At the r2SCAN+rVV10 level, ordered Ge0.0625Si0.9375C (P3m1) shows a magnetic moment per atom of 0.0 μB per atom.

At the r2SCAN+rVV10, against HSE06's band edges level, P incorporated on the S sublattice in SmNaS2 (R-3m) (remark: 4f levels left out) shows a donor depth below Ec of 2.51 eV, an EA − EV of the dopant of 1.30 eV and a depth of the defect's deepest level from the nearer band edge of 1.30 eV.

At the r2SCAN level, GaZn2PN4 (P21) shows a density ρ of 5.60 g/cm³, an energy above the lowest-energy combination of other phases of 11 meV per atom and a cohesive energy (E_coh) of 4.14 eV/atom.

At the r2SCAN+rVV10 level, the (001) face of AlCa2Li3As2Se2 (P2/m) shows a valence band maximum below the vacuum level of 3.5 eV.

According to r2SCAN, Ga7InZnMg3Te16 (P-4) has a density ρ of 5.05 g/cm³, an energy above the lowest-energy combination of other phases of 6 meV per atom and a cohesive energy (E_coh) of 2.89 eV/atom.

According to r2SCAN, Fe5Si2Te2 (P42/m) has a density ρ of 6.50 g/cm³, an energy above the lowest-energy combination of other phases of 295 meV per atom, a cohesive energy (E_coh) of 4.04 eV/atom and a N(EF) of 0.37 per eV per atom.

At the r2SCAN+D4 level, LaSiC6 (P6/mmm) shows a density ρ of 4.07 g/cm³ and a N(EF) of 0.244 per eV per atom.

At the r2SCAN+rVV10 level, Li5Ga2C12 (P-3m1) shows a surface energy weighted by Wulff facet area fractions of 0.61 J m⁻², an area fraction of the dominant facet family in the Wulff shape of 82 %, an ECS flatness of 8.36, a degree of elongation of the equilibrium particle shape of 1 and a sphericity of the Wulff shape of 0.48.

At the HSE06 level, Hf5Ba3O13 (I-4m2) shows a computed band gap of 5.0 eV.

According to r2SCAN+rVV10, In2CdGeAs4 (I-42m) has a formation energy from the elements of -0.2 eV/atom.

According to r2SCAN, SbBO3 (P21/c) has a formation energy from the elements of -1.9 eV/atom.

According to r2SCAN+rVV10, KLi3Si4O10 (C2/m) has a formation energy from the elements of -2.8 eV/atom.

According to PBEsol, NaCuIn2S4 (I-42m) has a V/N of 23 Å3/atom.

At the r2SCAN level, Y8Ir24B5 (Pm-3m) shows a shear modulus μ of 126 GPa and a Young's modulus (Y) of 322 GPa.

According to r2SCAN, InNbTaC (P63/mmc) has a magnetic moment per atom of 0.0 μB per atom.

According to r2SCAN+rVV10, BiLu2O2 (I4/mmm) has a magnetic moment per atom of 0.0 μB per atom.

According to HSE06, ThCuCsTe3 (Cmcm) has a computed band gap of 1.8 eV.

At the the study of a defect (r2SCAN, against HSE06's band edges) level, F incorporated on the O sublattice in neodymium disilicate (P41212) shows an E_form (mid-gap Fermi level, growth conditions favoring the defect) of -0.04 eV.

At the HSE06 level, Cu2K3GeP3 (Cmcm) shows a computed minimum vertical gap between the valence and conduction bands of 0.36 eV and a computed band gap with SOC of 0.33 eV.

At the r2SCAN+rVV10 level, NbAg3Se4 (P-43m) shows a computed band gap of 1.6 eV.

At the r2SCAN level, AlCoO3 (Pna21) shows a density ρ of 5.38 g/cm³, an energy above the lowest-energy combination of other phases of 90 meV per atom and a cohesive energy (E_coh) of 5.60 eV/atom.

According to HSE06, o-zirconium(IV) nitride has a computed band gap of 2.0 eV. When it is measured, the band gap is 1.8 eV (optical absorption).

At the r2SCAN level, Al4Cu3AgO8 (R-3m) shows a bulk modulus K of 184 GPa.

According to r2SCAN, PtLaGe (P63/mmc) has a bulk modulus K of 103 GPa. Experimentally, PtLaGe (tetragonal, non-centrosymmetric ordered alpha-ThSi2 type, I41md) has a bulk modulus of 144 GPa (300 K, high-pressure synchrotron powder XRD).

According to r2SCAN, the (11-20) face of Ga3Mg3N5 (R3m) has an E_surf of 1.7 J m⁻².

At the r2SCAN level, Ba2Y8Fe13 (P-3m1) shows a density ρ of 5.33 g/cm³, an energy above the lowest-energy combination of other phases of 113 meV per atom, a cohesive energy (E_coh) of 4.15 eV/atom and a N(EF) of 0.85 per eV per atom.

According to HSE06, Pr23TlAs8O48 (P1) (remark: 4f levels left out) has a computed band gap with SOC of 3.56 eV.

At the r2SCAN level, the (11-1) surface of VRh4Cu3 (C2/m) shows an E_surf of 1.9 J m⁻².

At the r2SCAN level, aluminum vanadate (P-1) shows a magnetic moment per atom of 0.0 μB per atom.

According to r2SCAN, TiHf6AlN10 (Cm) has a formation energy from the elements of -1.7 eV/atom.

At the r2SCAN level, GaSiAs (Pmn21) shows a density ρ of 4.38 g/cm³, an energy above the lowest-energy combination of other phases of 32 meV per atom and a cohesive energy (E_coh) of 3.73 eV/atom.

According to optB86b-vdW, Mg2Dy15I16Cl31 (P1) has a density ρ of 4.33 g/cm³ and an energy above the lowest-energy combination of other phases of 59 meV per atom.